Within MACE-MPA-0+D3(BJ) (machine-learned potential), SnGeO4 (space group Cmmm) is found to have a volume of 11 Å³/atom. Within LDA, ScInAl2N4 (space group Pm) is found to have a volume of 12 Å³/atom. Ga2NP (space group R3m) was studied in PBEsol, where its volume equals 16 Å³/atom. LaAu3 (space group P63/mmc) was studied in PBEsol, where its volume equals 22 Å³/atom. CoRuSi4 (space group Pmmn) was studied in r²SCAN, where its volume equals 14 Å³/atom. Nb2CO (space group R-3m) was studied in MACE-MPA-0 (machine-learned potential), where its volume equals 12 Å³/atom. When ScN (Fm-3m) is measured, the volume is 11.39 Å³/atom (diffraction). Within PBEsol, rock-salt ScN is found to have a volume of 11 Å³/atom. Within revTPSS, NaBi3 (space group Pm-3m) is found to have a volume of 29 Å³/atom. Within PET-OMat-S (machine-learned potential), CuAuAgSn (space group F-43m) is found to have a volume of 18 Å³/atom. Within r²SCAN, Ir4Ni3PdGe3Si5 (space group Pm) is found to have a volume of 14 Å³/atom. Within SevenNet-l3i5 (machine-learned potential), Ba3SrSn4O12 (space group Im-3m) is found to have a volume of 14 Å³/atom. Within SevenNet-0 (machine-learned potential), HfNi2Sb (space group P6_3/mmc) is found to have a volume of 16 Å³/atom.